First-principles data

| compound | symmetry | system | functional | remark | calculated electronic band gap [eV] | measured |
|---|---|---|---|---|---|---|
| ordered Sc$_{0.2}$Al$_{0.4}$Ga$_{0.4}$N | I$\bar{4}$m2 | -1% biaxial strain in the (001) plane | PBEsol | - | 2.4 | - |
| TiPt$_2$Se$_4$Te$_2$ | Cm | on the lattice of ZrPt2Se4Te2 | HSE06+D3(BJ) | - | 0.3 | - |
| Sr$_2$CaSe$_3$ | Cmcm | +1.12% shear strain between [001] and [010] | r2SCAN | - | 2.1 | - |
| C3H5NS2 | P-1 | - | PBE0 | - | 4.8 | - |
| B19 WIr | - | - | optB88-vdW | - | 0.0 | - |
| Ti3Pt2Ni | P21/m | - | HSE06 | doubtful: it relaxed to a cell whose proportions differ from the given one's by over 8% | 0.0 | - |
| KAuPSe3 | C2/m | +2.4% uniaxial strain along [100] | mBJ | - | 1.9 | unstrained KAuPSe3 (C2/m): band gap 1.93 eV (powder, 295 K, diffuse reflectance absorption edge) |
| silver oxide (Ag$_2$O) | Imma | - | PBEsol | - | 0.0 | Ag2O (Pn-3m): band gap 1.4 eV |
| TaTiCo$_2$ | P4/mmm | - | LDA | - | 0.0 | - |
| Hf$_3$B$_4$ | Immm | at 10 GPa | HSEsol | - | 0.0 | - |
| chromium sulfide chloride (CrSCl) | Pmmn | +0.5% biaxial strain in the (001) plane | HSE06 | doubtful | 1.7 | - |
| Ti$_2$Ir$_2$Co$_2$CdGa | P$\bar{4}$m2 | on the lattice of Ti2Ir2Co2ZnGa | r2SCAN+rVV10 | - | 0.0 | - |